According to LDA, CaRe2PAs (space group P3m1) (at 4 GPa) has a density of states within about 0.2 eV of the Fermi energy of 0.500 states/eV per atom. According to LDA, hexagonal GaInTe$_2$ (space group P$\bar{6}$m2) has a ΔE$_f$ of -0.28 eV/atom. According to RPBE, LaBiFe2O6 (space group R3) has a largest single-site spin moment (m$_{max}$) of 3.763 μ_B. According to GLLB-SC, GaAlP2 (space group R3m) (+1.5% uniaxial strain along [1-100]) has a direction-averaged hole mass m$_h$ (harmonic mean) of 0.310 m_e. According to PET-OMat-S (machine-learned potential), rock-salt CaS (space group Fm-3m) (+1.2% biaxial strain in the (111) plane) has a strain energy of 2.231 meV/atom and a mean biaxial stress (tension positive) of 1.254 GPa. According to vdW-DF-C09, NiP2O6 (space group P-1) (remark: doubtful: it includes the strain energy of another functional's geometry) has a ΔE$_f$ of -1.70 eV/atom. According to PBEsol, orthorhombic Ga$_2$NiLa (space group Cmmm) (at 6 GPa) has an a-axis lattice constant of 4.123 Å, a lattice parameter b of 17.18 Å, a c of 4.089 Å, a crystal density of 7.731 g/cm^3, a mean nearest-neighbour distance of 2.560 Å and a min. La–1NN distance of 3.132 Å. According to MACE-MPA-0+D3(BJ) (machine-learned potential), tetragonal Hf$_2$GeSiO$_8$ (space group I$\bar{4}$m2) has a volume of 11.3 Å^3/atom. According to PBEsol, rhombohedral Co$_2$RhAl (space group R$\bar{3}$m) has a calculated band gap E$_g$ of 0.00 eV. At the PBE+D3(BJ) level, tetradymite-type Sb$_2$SeTe$_2$ (space group R$\bar{3}$m) ([11$\bar{2}$0] axis strained uniaxially by +3%) shows a c of 28.95 Å, a crystal density of 6.403 g/cm^3, a mean nearest-neighbour distance of 2.986 Å, a min. Te–1NN distance of 2.985 Å, a distance from tellurium to the furthest atom in its first coordination sphere of 3.002 Å and a mean lateral strain ε$_{lat}$ of -0.994 %. As measured, unstrained Sb2SeTe2 (rhombohedral tetradymite, R-3m) has a = 4.178, c = 29.896 Å (300 K, hexagonal setting, powder XRD). At the PBE+D3(BJ) level, InS (space group P63/mmc) shows a volume of 26.4 Å^3/atom. In the lab, InS (Pnnm) shows a volume of 23.29 Å³/atom (diffraction). At the PBEsol level, orthorhombic SnZrPb$_2$O$_6$ (space group Pmm2) shows a volume of 14.1 Å^3/atom. At the PBEsol0 level, rock-salt BaTe shows a calculated direct gap E$_g$,dir of 3.191 eV. At the SevenNet-l3i5 (machine-learned potential) level, BiNiO3 (space group R3c) (remark: doubtful: it relaxed to a cell whose proportions differ from the given one's by over 8%) shows a volume of 12.8 Å^3/atom. At the MACE-MPA-0 (machine-learned potential) level, tetragonal Ni$_9$PtFeMn (space group P4mm) shows an elastic tensor component C$_{44}$ of 126.6 GPa, a ν (Hill average) of 0.294, a v$_L$ (polycrystal) of 5.769 km/s, a transverse elastic wave velocity in the polycrystal of 3.116 km/s and a θ$_D$^el of 457.2 K. According to PBE, Li2ZrWO6 (space group R3) has a ΔE$_f$ of -2.61 eV/atom. At the rev-vdW-DF2 level, 3R graphite (C) (biaxially strained by -2% in the (0001) plane) shows a volume of 8.3 Å^3/atom. In experiments on unstrained C (R-3m), the volume is 8.74 Å³/atom (diffraction). At the rigid-ion Morse (force field) level, triclinic ZrSi$_2$GeO$_8$ (space group P$\bar{1}$) (remark: without LO-TO splitting) shows a highest-frequency Γ mode without LO–TO splitting of 998 cm⁻¹. At the PBE level, monoclinic IrTi$_3$Si$_4$ (space group Pm) (biaxially strained by +1% in the (001) plane) shows a volume of 14.8 Å^3/atom. At the PBE level, tetragonal NiFe$_2$NO (space group I4mm) (biaxially strained by -1.6% in the (100) plane) shows a volume of 10.1 Å^3/atom. According to PBEsol, hexagonal Ta$_3$Cu$_5$ (space group P$\bar{6}$m2) has a density of states within about 0.2 eV of the Fermi energy of 0.979 states/eV per atom. According to PET-OMAD-S (machine-learned potential), orthorhombic NbTi$_3$ (space group Imm2) (biaxially strained by -1% in the (100) plane) has a volume of 16.8 Å^3/atom. According to PBE+U, orthorhombic CrEu$_3$B$_7$ (space group Cmcm) has an a-axis lattice constant of 3.473 Å, a lattice parameter b of 16.71 Å and a c of 9.649 Å. At the PET-MAD-S 1.6 (machine-learned potential) level, monoclinic TiSi$_2$O$_6$ (space group C2) (biaxially strained by -0.75% in the (001) plane) shows a strain energy of 0.300 meV/atom and a mean biaxial stress (tension positive) of -0.402 GPa.